Calculated properties

According to LDA, fcc Mo has a volume of 15.2 Å³/atom. As measured, Mo (Im-3m) has a volume of 15.58 Å³/atom (diffraction).
According to PET-MAD-S 1.6 (machine-learned potential), triclinic Cu₂SiTe₄Zn (P1, No. 1) has a volume of 26.7 Å³/atom.
According to SG4, TiW8 (I4/mmm) has a volume of 15.7 Å³/atom.
According to PBEsol, CaMn2P2 (I4/mmm) (spins alternating (110) planes) has a volume of 14.3 Å³/atom.
At the SevenNet-l3i5 (machine-learned potential) level, Nb3C2 (Cmcm) shows a volume of 12.8 Å³/atom.
According to r2SCAN, monoclinic Ag₈Al₃Ga₃ (Pm, No. 6) (Pm-type order, 67% pairs of dissimilar atoms) has a volume of 16.8 Å³/atom.
According to PET-OMat-S (machine-learned potential), hexagonal B₂Co₃Sm (P6/mmm, No. 191) (uniaxial strain ∥ [0001]: -3.6%) has a volume of 11.0 Å³/atom. Experimentally, unstrained B2Co3Sm (P6/mmm) has a volume of 11.29 Å³/atom (diffraction).
At the HSE06 level, Au (P6/mmm) shows a volume of 19.0 Å³/atom. In the lab, Au (Fm-3m) shows a volume of 16.96 Å³/atom (diffraction).